Computed values

formula & symmetry & case & method & remark & computed direct band gap [eV] & expt. \\
\hline
Hf2ZrTiO8 & I-42m & - & HSEsol & - & 5.080 & - \\
GaAlAsSb & Pmm2 & -1% uniaxial strain along [100] & PBE & doubtful: the gap is so narrow that the bands may be crossed or inverted & 0.215 & - \\
Zn4GeSi3P8 & P-4 & - & HSE06@PBE & - & 1.964 & - \\
NbOBrI & - & sheet, +1.5% biaxial strain in its plane & PBE & - & 1.321 & - \\
MgTe3 & P-421m & - & LDA & - & 0.544 & - \\
Al2S3 & R-3c & - & PBEsol & - & 2.690 & Al2S3 (P61): band gap 4.1 eV \\
ordered WSe1.5S0.5 & Cm & +3% (100) biaxial strain & HSE06@PBE & - & 1.845 & - \\
HfO6Sn2Ti & P4/mmm & - & PBEsol & - & 1.138 & - \\
GaInSeTe & P3m1 & +1.5% shear deformation between [0001] and [11-20] & PBE+D3(BJ) & doubtful: the gap is so narrow that the bands may be crossed or inverted & 0.061 & - \\
ClCsIRb & R3m & in the CsKClI lattice & HSE06@PBE & - & 4.846 & - \\
MoSSe & P-6m2 & - & GW (G₀W₀@PBEsol) & - & 1.307 & - \\
Cd4Mg2Se3Te3 & P3m1 & at 1.5 GPa & PBEsol & - & 0.528 & - \\
BaHf3O9Sr2 & P-3m1 & - & PBEsol & - & 3.781 & - \\
C2KLaO6 & Cm & - & rSCAN & - & 4.794 & - \\
ordered Hf0.5Zr0.5S2 & P2/m & +2% (100) biaxial strain & PBE0@PBE & - & 2.569 & - \\
Mg2ZrGeO6 & R3 & - & PBE & - & 3.888 & - \\
O6Pb2TiZr & Amm2 & +2.25% (001) biaxial strain & PBEsol & - & 2.204 & - \\
ZrO2 & P42/nmc & - & B3LYP & - & 6.185 & ZrO2 (tetragonal, P42/nmc): smallest direct gap 5.87 eV (film, nanostructure, 5 nm layers in Al2O3 nanolaminate, Al2O3 absorption subtracted, optical transmission and reflection) \\
O6ScSn2Ta & Amm2 & - & TPSS & - & 2.477 & - \\
As2O3 & P-3m1 & - & PBE+D3(BJ)-ATM & - & 1.690 & As2O3 (monoclinic, P21/c): band gap 4.0 eV \\
AlN & P63/mmc & +0.75% uniaxial strain along [11-20] & GW (G₀W₀@PBE) & - & 6.639 & AlN (F-43m): smallest direct gap 5.93 eV (film, spectroscopic ellipsometry) \\
cristobalite-type AsBO4 & I-4 & +2% (110) biaxial strain & revPBE+D3(BJ) & - & 5.014 & - \\
ClLi3O & Pm-3m & +1.5% (111) biaxial strain & r2SCAN & - & 5.503 & - \\
CdCl2-type Cl2Mg & - & +3% (0001) biaxial strain & HSE06@PBE & - & 6.525 & unstrained Cl2Mg (R-3m): band gap 9.2 eV \\